DFT results

- CdGeTeO6 (space group P312): AK13 average electron effective mass 0.37 m_0
- LuTaS4 (space group C2/c): DFT-r2SCAN volume 21.0 A^3/atom
- MgZn5S4Se2 (space group P3m1): DFT-PBEsol elastic modulus C13 41.97 GPa, elastic modulus C33 127.8 GPa, elastic modulus C44 21.64 GPa, VRH Poisson's ratio 0.324, aggregate compressional wave velocity VP 5.003 km/s, transverse elastic wave velocity in the polycrystal 2.552 km/s
- In4GaAl3Sb8 (space group P-4m2): DFT-HSE06 calculated minimum direct band gap 0.943 eV
- SiC (space group I212121), at 20 GPa: non-SCC DFTB (tight binding) volume 10.9 A^3/atom; vs measured: SiC (R3m) at ambient pressure: volume = 10.33 Å³/atom (diffraction)
- CaZrN2 (space group R-3m), at 1.5 GPa: DFT-r2SCAN volume 13.2 A^3/atom
- GePb3C3Sn (space group Pmm2): rVV10 lowest zone-center optical phonon frequency (negative if imaginary) 37.56 cm⁻¹
- BaMg2P2O8 (space group P-3): DFT-HSE06 calculated band-gap energy 6.63 eV
- HfZr2Cu (space group P4/mmm), +1.6% (001) biaxial strain, out-of-plane dimension fixed: DFT-HSE06 density of states within about 0.2 eV of the Fermi energy 0.626 states/eV per atom, mean Fermi speed 3.059 10⁵ m/s, energy difference ΔE with respect to the unstrained lattice 7.601 meV per atom, average in-plane stress (tensile positive) 3.534 GPa
- ordered In0.5Al0.5Sb (space group P3m1), under biaxial strain of -1.5% in the (0001) plane: GW (G₀W₀@PBEsol) calculated minimum direct band gap 0.953 eV
- ZnSnSSe (space group Cm): DFT-PBEsol lowest zone-center optical phonon frequency (negative if imaginary) 40.18 cm⁻¹, average electronic part of the relative permittivity 8.578, directionally averaged long-wavelength refractive index 2.929
- ScGe (space group P21/m): DFT-PBEsol volume 18.6 A^3/atom